## MoC2 (#180)
DFT (PBE) results
atomic volume: 8.8 Å³ per atom

## 4H-SiC (P63mc)
DFT (PBEsol) results
theoretical smallest direct gap: 3.235 eV
measured: SiC (3C, F-43m): smallest direct gap = 6.0 eV (298 K)

## CsBiF6 (#148), +1.8% shear deformation between [1-100] and [0001]
PBEsol+D3 results
strain energy Es: 0.070 meV per atom
τ: 0.037 GPa

## La2TiRuO6 (P4/mmm)
DFT (PBE) results
density ρ: 6.950 g cm⁻³
mean NN distance: 2.115 Å
a-axis length: 3.997 Å
lattice parameter c: 7.816 Å
mean distance d_avg of the 6 nearest atoms from the Ru site: 2.001 Å

## HfZrRe2Si2 (#189)
PW91 results
remark: doubtful: it includes the strain energy of another functional's geometry
ΔHf: -0.76 eV/atom

## CdHgZn2S4 (Cm), at 3 GPa
MACE-MPA-0 (machine-learned potential) results
atomic volume: 22.2 Å³ per atom

## Ga2SeS (P3m1)
HSE06@PBE results
theoretical band gap: 2.02 eV

## Ta2NbN3 (#44)
DFT (PBE) results
density of states within about 0.4 eV of the Fermi energy: 0.078 states/eV per atom

## AgMg2GaS4 (#31)
SevenNet-l3i5 (machine-learned potential) results
atomic volume: 22.6 Å³ per atom

## SiO2 (C2221), +3% uniaxial strain along [001]
DFT (PBEsol) results
atomic volume: 15.7 Å³ per atom
measured: unstrained SiO2 (C2221): volume = 15.08 Å³/atom (diffraction)

## Sr2AlTaO6 (P4/mmm), +1% biaxial strain in the (001) plane
DFT (r2SCAN) results
atomic volume: 12.2 Å³ per atom

## RbAgO (#139)
DFT (r2SCAN) results
electron effective mass m*: 0.58 m0

## TlBiS2 (P63/mmc)
DFT (PBEsol) results
C33: 69.20 GPa
C44: 25.00 GPa
Poisson's ratio νH in the Hill approximation: 0.300
polycrystalline P-wave velocity: 3.167 km/s
transverse elastic wave velocity in the polycrystal: 1.692 km/s
θD from the mean sound velocity: 189.7 K

## In2PAs (#115), +1% (110) biaxial strain
PET-OMAD-S (machine-learned potential) results
atomic volume: 27.0 Å³ per atom

## VWO5 (#107)
CHGNet 0.3.0 (machine-learned potential) results
atomic volume: 17.4 Å³ per atom

## NaGaTe2 (P4/mmm)
DFT (PBEsol) results
remark: doubtful
density of states within about 0.4 eV of the Fermi energy: 0.422 states/eV per atom

## W (#229)
DFT (r2SCAN) results
bulk modulus B: 320 GPa
measured: bulk modulus = 310 GPa (soft)

## Sn3N4 (#159)
DFT (r2SCAN) results
electron effective mass m*: 0.12 m0

## GeBiSb3Se7 (#156)
DFT-LDA results
remark: doubtful
C44: 40.31 GPa
Poisson's ratio νH in the Hill approximation: 0.233

## Zr2Br5Cl3 (P1), -2.4% biaxial strain in the (010) plane
DFT-LDA results
strain energy Es: 4.573 meV per atom
direction-averaged in-plane stress σip (positive for tension): -1.162 GPa

## LiCr3O8 (#58), magnetic moments reversed on every other (001) plane
DFT (r2SCAN) results
density ρ: 3.476 g cm⁻³
mean NN distance: 1.690 Å

## CsCl-type TiRu, under uniaxial strain of +3% in the [001] direction
DFT (PBE) results
atomic volume: 14.8 Å³ per atom
measured: unstrained TiRu (Pm-3m): volume = 14.47 Å³/atom (diffraction)

## InBr3, 2D form
DFT (PBE) results
ΔHf: -0.95 eV/atom

## Se (#221)
PBE+D3(BJ) results
density of states within about 0.2 eV of the Fermi energy: 0.486 states/eV per atom
Fermi velocity averaged over the Fermi surface: 16.11 10⁵ m/s
relative total energy (P3221 phase taken as zero): 109.6 meV per atom